Computed values

According to SevenNet-l3i5 (machine-learned potential), orthorhombic AlFe3Ni3Sb (space group Amm2) ((001) in-plane biaxial strain of -0.75%) has an average volume per atom of 12.5 Å3/atom. At the PBE level, HfNb4N5 (space group I4/mmm) (at 6 GPa) shows an average volume per atom of 10.8 Å3/atom. According to MACE-MPA-0 (machine-learned potential), monoclinic B2FeNi (space group P2/c) has an average volume per atom of 7.8 Å3/atom. At the PBE level, tetragonal Co2Fe3 (space group P4/mmm) shows an average volume per atom of 11.5 Å3/atom. At the PBE level, orthorhombic Ag4Pd (space group Ccce) shows an average volume per atom of 19.4 Å3/atom. At the PBEsol level, tetragonal CoNiSi4 (space group P4/mmm) (uniaxially strained by -2.4% along [100]) shows an average volume per atom of 12.5 Å3/atom. At the SevenNet-l3i5 (machine-learned potential) level, tetragonal Al3As2Sb (space group I-4m2) (I-4m2-type ordering) shows an average volume per atom of 26.0 Å3/atom. According to PET-OMat-S (machine-learned potential), MnCu7Sb4 (space group Amm2) (-2% uniaxial strain along [001]) has an average volume per atom of 16.6 Å3/atom. At the PBE+D3(BJ) level, trigonal ordered WS1.75Se0.25 (space group P3m1) (external pressure of 0.5 GPa) shows an average volume per atom of 17.5 Å3/atom. According to PET-OMAD-S (machine-learned potential), 4H-CSi (space group P6_3mc) has an average volume per atom of 10.4 Å3/atom. Experiment gives CSi (24-layer polytype, R3m) a volume of 10.37 Å³/atom (diffraction). According to LDA, C (space group Fd-3m) (at 6 GPa) has an average volume per atom of 5.4 Å3/atom. In the lab, C (Fd-3m) at ambient pressure shows a volume of 5.67 Å³/atom (313 K, diffraction). According to SevenNet-0 (machine-learned potential), L12 ScGa3 (space group Pm-3m) has an average volume per atom of 17.5 Å3/atom. When it is measured, the volume is 17.17 Å³/atom (diffraction). At the SevenNet-l3i5 (machine-learned potential) level, orthorhombic ordered Sn0.5Si0.5O2 (space group C222_1) shows an average volume per atom of 17.5 Å3/atom. At the r2SCAN level, SiGeO4 (space group Cmmm) shows an average volume per atom of 8.5 Å3/atom. According to r2SCAN, tetragonal AlIn2O6Sc (space group I4/m) (external pressure of 4 GPa) has an average volume per atom of 10.8 Å3/atom. At the GFN1-xTB (tight binding) level, O2Ti(B) (space group C2/m) ((001) in-plane biaxial strain of +1.5%) shows an average volume per atom of 10.8 Å3/atom. Experimentally, unstrained TiO2 (P42/mnm) has a volume of 10.39 Å³/atom (diffraction).